First-principles data

- pyrochlore Ti2Gd2O7: r²SCAN+U magnetic moment 0.0 μ_B/atom
- tetragonal InZnLiN2 (P-4m2, No. 115): HSE06 magnetic moment 0.0 μ_B/atom
- BiSe (C2/m): HSE06+D3 magnetic moment 0.0 μ_B/atom
- orthorhombic TiPtO4 (Cmmm, No. 65), temperature: 300: r²SCAN+U largest principal value of the r2SCAN+U BTE lattice thermal conductivity tensor at room temperature 48.49 W m-1 K-1, κl,avg (300 K, isotopically pure, BTE, r²SCAN+U) 28.91 W m-1 K-1, relative weight of four-phonon processes in the scattering of heat-conducting phonons at room temperature (r2SCAN+U Boltzmann transport) 6.3 %, Λ50 (r2SCAN+U phonon BTE, 300 K) 55.2 nm, κL along a at room temperature (BTE, r2SCAN+U) 18.44 W m-1 K-1, r2SCAN+U phonon thermal conductivity in the b direction at room temperature from the Boltzmann transport equation 19.12 W m-1 K-1
- hexagonal WV2Se3S3 (P63cm, No. 185): HSE06 calculated band-gap energy 0.8 eV
- wurtzite GaSb (P63mc), temperature: 900, bands: hse06, carriers: electrons, doping: 19: strained cells' stresses (r²SCAN) longitudinal elastic modulus (AMSET input) 99 GPa
- La2WO6 (P31c), (0001) surface: r2SCAN (remark: may be polar) E_surf 1.6 J/m²
- trigonal Au2Li4Te3 (P-3m1, No. 164), (01-12) face: r²SCAN+D4 (remark: perhaps lowered by a distortion) E_surf 0.3 J/m²
- Li2Cu5Zn5 (P3m1), pH: 7: a Pourbaix diagram (r²SCAN, with tabulated energies of ions and oxides) aqueous decomposition free energy ΔG_pbx at 1.23 V and pH 7 2.61 eV per atom, proportion of atoms other than O and H forming aqueous or gaseous species at 1.23 V and pH 7 58 %, volume of O-bearing solid corrosion products normalized to the volume of material consumed (pH 7, 1.23 V) 0.7
- orthorhombic InCuLiI3 (Cmcm, No. 63): vdW-DF3-opt2 magnetic moment 0.0 μ_B/atom
- VSbO5 (P21/c), gap: HSE06, wavelength: 270, period: 100, width: 30, height: 150: Meep, on r²SCAN with the gap of HSE06 270 nm extinction ratio as a wire-grid polarizer 39.2 dB, wire grid polarizer transmission (270 nm) 47 %
- manganochromite (Cr2MnO4): r²SCAN+U site magnetic moment (max.) 4.02 μ_B, magnetisation μ0M 0.15 T, energy change from FM to the most stable non-FM ordering -25 meV per magnetic atom [experiment: saturation moment per atom 0.171 μB (spinel, 4 K)]
- rhombohedral Nb3ZrO6 (R-3, No. 148), (10-11) face: r2SCAN E_surf 1.0 J/m²
- V2GaB (P63/mmc): PBEsol density 6.23 g/cc, decomposition energy (negative if stable) 188 meV atom⁻¹, N(EF) 0.32 per eV per atom
- cubic YGd3O6 (Ia-3, No. 206): HSE06 calculated band-gap energy 5.3 eV
- β-MnO2 (P42/mnm), gap: HSE06, wavelength: 589, thickness: 500: an independent-particle absorption spectrum (r²SCAN+U, shifted to HSE06's gap) calculated absorption onset relative to the band gap 0.55 eV, refractive index n (λ = 589 nm) 3.19, birefringence value (Δn) at λ = 589 nm 0.020 [experiment: refractive index 2.4 (pyrolusite, at 589 nm)]
- rhombohedral MoBO3 (R-3c, No. 167): a learned potential, at 300 K with vibrations, on a structure that the potential relaxed and DFT didn't vibrationally corrected equilibrium volume at room temperature (machine learning interatomic potential) 9.96 Å³/atom
- CdIn5O8 (F-43m), (100) surface: r²SCAN+rVV10 work function Φ 4.0 eV
- monoclinic VSrCs2O4 (P21/m, No. 11): r²SCAN+U calculated band-gap energy 1.2 eV
- cubic WTa3 (Pm-3n, No. 223): r2SCAN V/N 18 Å³/atom
- monoclinic Lu3O4F (C2, No. 5): r2SCAN shear modulus 52.5 GPa, Young's modulus 138 GPa
- ScHfNb4 (P-3m1), (11-20) surface: PBEsol work function Φ 4.3 eV
- monoclinic Rh2SiAs2Te (P21, No. 4): HSEsol calculated band-gap energy 0.9 eV
- monoclinic Sn2Cs6O7 (P21/c, No. 14), start: r²SCAN: G0W0@r²SCAN minimum over k of Ec(k) − Ev(k) in r2SCAN-based G0W0 4.85 eV, minimum direct gap minus fundamental gap from G0W0 on top of r2SCAN 0.00 eV